Simulation summary

With PET-OMat-S (machine-learned potential), we obtain for FeNiB (Ima2) (at 4 GPa) a volume per atom of 8.8 Å3/atom.

Calculations on ZnCd₂MgO₄ (Pm) ((001) biaxial strain, ε = +1.2%) with GGA-PBEsol yield a strain energy E_s of 1.066 meV atom⁻¹ and an average in-plane stress (tensile positive) of 1.255 GPa.

With AM05, we obtain for Mg2SnSiO6 (Cc) (remark: doubtful) a harmonic average of the effective mass of holes over crystal directions of 3.284 m_e.

Calculations on NbTaN₂ (P6̄m2) ((0001) biaxial strain, ε = +2%) with LAK yield a DOS within ~0.2 eV of E_F of 0.175 states/eV per atom and an avg. Fermi velocity v_F of 4.499 10⁵ m/s.

Calculations on face-centered cubic Mo with GGA-PBEsol yield a DOS within ~0.2 eV of E_F of 1.225 states/eV per atom and an avg. Fermi velocity v_F of 5.558 10⁵ m/s.

Calculations on NiLiO₆Cl (P312) with PBEsol+U yield a volume per atom of 9.5 Å3/atom.

Calculations on Ga2NP (P3m1) with GGA-PBEsol yield a formation energy from the elements of -0.23 eV/atom.

Calculations on MgZn3O4 (P3m1) (+1% biaxial strain in the (11-20) plane) with SCAN yield a computed smallest valence-to-conduction band gap at the same k-point of 1.538 eV. Experiment gives MgZn3O4 (alloy, P63mc) a band gap of 3.83 eV (film, optical absorption).